{"formula": "Y₈TiN₆", "sg": "R-3", "xc": "DFT (r2SCAN)", "net magnetization [μB/atom]": 0.0}
{"formula": "Ca₇Bi₃O₂", "sg": "Cmmm", "xc": "vdW-DF-cx", "net magnetization [μB/atom]": 0.0}
{"formula": "YCo9Si4", "sg": "I4/mcm", "xc": "DFT (r2SCAN)", "net magnetization [μB/atom]": 0.7, "experiment": "saturation moment per atom = 0.1143 μB (polycrystal, 2 K, magnetisation)"}
{"formula": "BaCu₃Ga₂", "sg": "Cmcm", "xc": "DFT (r2SCAN)", "net magnetization [μB/atom]": 0.0}
{"formula": "Li₃YIn₄", "sg": "I-4m2", "xc": "r²SCAN+rVV10", "net magnetization [μB/atom]": 0.0}
{"formula": "ThS", "sg": "Fm-3m", "xc": "DFT (r2SCAN)", "net magnetization [μB/atom]": 0.0}
{"formula": "bismuth magnesium titanate", "sg": "R3", "xc": "r²SCANh", "net magnetization [μB/atom]": 0.0}
{"formula": "Li4Pt3Zn2", "sg": "Cccm", "xc": "r²SCAN+rVV10", "net magnetization [μB/atom]": 0.0}